Calculations on ordered In0.5Al0.5P0.5Sb0.5 (space group R3m) with PBEsol+D3+SOC yield a theoretical band gap of 0.00 eV. With PBEsol, we obtain for SrO3 (space group Aea2) (at 10 GPa) a theoretical band gap of 2.40 eV. Calculations on MgGa2 (space group R32) with HSE06 yield a theoretical band gap of 0.00 eV. Calculations on ScPS2 (space group C2/c) with HSE06 yield a theoretical band gap of 0.00 eV. Calculations on CsO4Br (space group F-43m) with RS-DDH yield a theoretical band gap of 8.32 eV. Calculations on BaMnGa2Ge (space group P4/mmm) (+2.4% biaxial strain in the (100) plane, other dimensions held) with AM05 yield a theoretical band gap of 0.00 eV. With r2SCAN, we obtain for Na4ZnAs2 (space group R-3m) a theoretical band gap of 1.02 eV. Calculations on Nb5V2 (space group R-3m) with TM yield a theoretical band gap of 0.00 eV. Calculations on SiZr2TiO8 (space group Cmm2) with B3PW91 yield a theoretical band gap of 4.13 eV. Calculations on SnPt3S8 (space group C2/m) with LDA yield a theoretical band gap of 0.65 eV. Calculations on Ag2SnSb (space group R-3m) with r2SCAN (remark: doubtful: it relaxed to a cell whose proportions differ from the given one's by over 8%) yield a theoretical band gap of 0.00 eV. With HSEsol, we obtain for RbIn4 (space group I4/mmm) a theoretical band gap of 0.00 eV. With HISS, we obtain for TaPtCu4 (space group F-43m) a theoretical band gap of 0.00 eV. With PBE0-1/3, we obtain for LiInSnTe3Se (space group P1) a theoretical band gap of 3.09 eV. With HSE06, we obtain for Co2Si (space group P-62m) a theoretical band gap of 0.00 eV. Experimentally, Co2Si (Pnma) has a band gap of 0 eV (metallic, no gap). With HSE06, we obtain for CsErS2 (space group R-3m) (+2.4% biaxial strain in the (0001) plane) (remark: doubtful: the run may have ended in a false, metastable or unconverged electronic or spin state) a theoretical band gap of 0.80 eV. With r2SCAN, we obtain for hexagonal LiO (space group P63/mmc) (+2% biaxial strain in the (11-20) plane, other dimensions held) a theoretical band gap of 2.72 eV. Experiment gives unstrained LiO (P63/mmc) an optical gap of 3.0 eV (powder, 295 K, UV/Vis diffuse reflectance). Calculations on H2InCl5 (space group P1) (on the lattice of H2GaCl5) with evGW0@r2SCAN yield a theoretical band gap of 6.81 eV. Calculations on ordered Si0.25Ge0.75O2 (space group P-4) with PBEsol yield a theoretical band gap of 4.09 eV. With r2SCANh, we obtain for B3N2P (space group I-4m2) (-1.6% uniaxial strain along [110]) a theoretical band gap of 1.90 eV. Calculations on rock-salt ZrS (space group Fm-3m) with HSE06 yield a theoretical band gap of 0.00 eV. In experiments on it, the band gap is 0 eV (NaCl type, a metal, no gap). Calculations on B-Ta2O5 (space group C2/c) (-0.5% biaxial strain in the (001) plane) with HISS yield a theoretical band gap of 5.54 eV. When unstrained Ta2O5 (phase not stated) is measured, the band gap is 3.9 eV. Calculations on Rh2Sb (space group Fm-3m) with HSE06 yield a theoretical band gap of 0.00 eV. Calculations on Pb3CdSe3Te (space group R3m) with HSE06 yield a theoretical band gap of 1.01 eV. Calculations on CdBiSbTe (space group R3m) with WC yield a theoretical band gap of 0.21 eV. Calculations on Li2MgCdBiSb (space group Pmm2) (+1.8% shear strain between [001] and [100]) with HSE06 yield a theoretical band gap of 0.91 eV. Calculations on MnCo (space group Pmma) (at 4 GPa) with r2SCAN yield a theoretical band gap of 0.00 eV. With r2SCAN, we obtain for Ga3As2Sb (space group P3m1) a theoretical band gap of 0.00 eV. With HSE06, we obtain for WP2 (space group Immm) a theoretical band gap of 0.00 eV. In the lab, WP2 (Cmc21) shows a band gap of 0 eV (a metal, no gap). With HSE06, we obtain for Mg2Ta2O7 (space group C2/m) a theoretical band gap of 5.52 eV. Calculations on InGa3AsBi3 (space group R3m) with PBEsol yield a theoretical band gap of 0.00 eV. Calculations on YInSc2Te2 (space group P4mm) with LDA+SOC yield a theoretical band gap of 0.00 eV.